Simulation summary

α-Ti was studied in PET-OMat-S (machine-learned potential), where its compression modulus equals 108 GPa. In the lab, it shows a bulk modulus of 106.4 GPa (polycrystal, 293 K, resonant ultrasound spectroscopy). Within LDA, CdCoO₂ (P4̄m2) (remark: not the ground state) is found to have a compression modulus of 131 GPa.